Simulation summary

tetragonal BaSrHf2N4 (space group No. 99) | HSE06 | calculated band gap 2.38 eV
hexagonal TaIrGa (space group No. 194) | PBE | calculated band gap 0.00 eV
rhombohedral Cu2SnCl6 (space group No. 148) | HSE06 | calculated band gap 2.31 eV
hexagonal Rb3K3Se4Cl2 (space group No. 189) | HSEsol | calculated band gap 1.79 eV
triclinic CuS2Cl6 (space group No. 2) | r²SCAN+rVV10 | calculated band gap 0.78 eV
hexagonal CsSnAs (space group No. 186) | HSE06 | calculated band gap 0.64 eV
tetragonal RaMnSbAs (space group No. 129) | r²SCAN | calculated band gap 0.00 eV
orthorhombic K2TlCl3 (space group No. 63) | DD-RSH-CAM with spin-orbit coupling | calculated band gap 4.53 eV
orthorhombic PbLu2O4 (space group No. 63) | an optimally tuned hybrid with spin-orbit coupling | calculated band gap 3.69 eV
orthorhombic RbAlCl4 (space group No. 62) | DD-r²SCANH with spin-orbit coupling | calculated band gap 9.16 eV
cubic Cs(PF6)Ne2 (space group No. 225) | r²SCAN0 | calculated band gap 10.98 eV
cubic Ni7O8 (space group No. 212) | r²SCAN+U | calculated band gap 0.00 eV
Rb3BP2 (space group C2/c) | HSE06 | calculated band gap 2.34 eV
tetragonal Rb2KInF6 (space group No. 87) | HSE06 | calculated band gap 7.63 eV
zinc-blende boron arsenide | HSE06 | calculated band gap 1.82 eV [experiment: band gap = 1.8 eV (approximate value)]
hexagonal HfCuSn (space group No. 194) | r²SCAN | calculated band gap 0.00 eV
double perovskite Ba2MnMoO6 (space group Fm-3m) | HSE06 | calculated band gap 2.47 eV
CuCd2InSe4 (space group I-42m) | r²SCAN | calculated band gap 0.29 eV [experiment: CuCd2InSe4 (alloy, F-43m): band gap = 1.05 eV]
tetragonal Ag2NiVS4 (space group No. 112) | r²SCAN | calculated band gap 0.11 eV
CoF3 (space group P21/c) | r²SCAN+U | calculated band gap 2.69 eV
monoclinic silver diphosphide (AgP2) (space group No. 14) | HSE06 | calculated band gap 1.20 eV
tetragonal beryllium hypophosphite (Be(H2PO2)2) (space group No. 122) | HSE06 | calculated band gap 7.16 eV
tetragonal Tl2SrMoO5 (space group No. 107) | r²SCAN | calculated band gap 2.43 eV
triclinic barium zirconium selenide (BaZrSe3) (space group No. 2) | HSE06 | calculated band gap 2.20 eV